Calculated properties

Ca-Ag-Zn compound CaAg3Zn2 (P6_3/mmc)
functional: r2SCAN meta-GGA
volume: 19 A^3/atom

BaNiNpSe3 (Cmcm)
functional: r2SCAN+rVV10
volume: 25 A^3/atom

scandium gallium telluride (Sc3GaTe2) (C2/m)
functional: r2SCAN meta-GGA
volume: 24 A^3/atom

antifluorite rubidium oxide
functional: r2SCAN+rVV10
volume: 25 A^3/atom
measured: volume 25.52 Å³/atom (diffraction)

Ni-Ru-Zn-Sn compound NiRuZnSn (F-43m)
functional: r2SCAN meta-GGA
volume: 14 A^3/atom

SnGe2Te4 (C2/m)
functional: r2SCAN+rVV10
volume: 30 A^3/atom

Mg-Sn compound Mg4Sn3 (Immm)
functional: r2SCAN meta-GGA
volume: 23 A^3/atom

CaTeF6 (Fm-3m)
functional: r2SCAN meta-GGA
volume: 20 A^3/atom

Sr-Ca-Pt compound SrCaPt (Pnma)
functional: r2SCAN meta-GGA
volume: 28 A^3/atom

Rb2As2Se3S (P1)
functional: r2SCAN+rVV10
volume: 32 A^3/atom

La-Mg-Zn-In compound La2MgZn3In4 (P-4m2)
functional: r2SCAN meta-GGA
volume: 24 A^3/atom

CaZnAsBr (R-3m)
functional: r2SCAN+rVV10
volume: 25 A^3/atom

Cu3Ir4O12 (Im-3)
functional: r2SCAN meta-GGA
volume: 11 A^3/atom

MoNi2Pt5 (Pbam)
functional: r2SCAN meta-GGA
volume: 14 A^3/atom

plutonium iron zinc hydride (PuFeZn2H8) (P-3m1)
functional: r2SCAN meta-GGA
volume: 8 A^3/atom

Y-Mg-Co compound Y3MgCo8 (R3m)
functional: r2SCAN meta-GGA
volume: 15 A^3/atom

HfZr2N (R-3m)
functional: r2SCAN meta-GGA
volume: 18 A^3/atom

Ca-Pd-Au compound Ca2Pd5Au4 (Fmmm)
functional: r2SCAN meta-GGA
volume: 20 A^3/atom

Ca3Pd2P3 (Cmcm)
functional: r2SCAN meta-GGA
volume: 20 A^3/atom

C17H15NO (P-1)
functional: r2SCAN+rVV10
volume: 9 A^3/atom

scandium selenide (Sc2Se) (P6_3/mmc)
functional: r2SCAN meta-GGA
volume: 23 A^3/atom

thallium gallium chromium fluoride (Tl2GaCrF6) (Pmmn)
functional: r2SCAN+U
volume: 17 A^3/atom

Ti-Tc-Co-Sn compound TiTcCoSn (F-43m)
functional: r2SCAN meta-GGA
volume: 15 A^3/atom

manganese rhodium germanide (Mn2Rh3Ge) (P-3m1)
functional: r2SCAN meta-GGA
volume: 14 A^3/atom

YbGeTe3 (P-31m)
functional: r2SCAN+rVV10
volume: 32 A^3/atom

strontium scandium platinum silicide (Sr2ScPt4Si3) (P-4m2)
functional: r2SCAN meta-GGA
volume: 19 A^3/atom

Ca-Pd-Au compound CaPd6Au5 (Immm)
functional: r2SCAN meta-GGA
volume: 17 A^3/atom

Pt2AuBi4 (Fd-3m)
functional: r2SCAN+rVV10
volume: 28 A^3/atom

indium chromium iodide (InCrI6) (C2)
functional: r2SCAN+U+rVV10
volume: 37 A^3/atom

lithium palladium gallium oxide (Li3PdGa3O8) (R-3m)
functional: r2SCAN meta-GGA
volume: 10 A^3/atom

chromium rhodium oxide (CrRhO4) (I4_1md)
functional: r2SCAN+U
volume: 10 A^3/atom

K5HCl4 (Immm)
functional: r2SCAN+rVV10
volume: 29 A^3/atom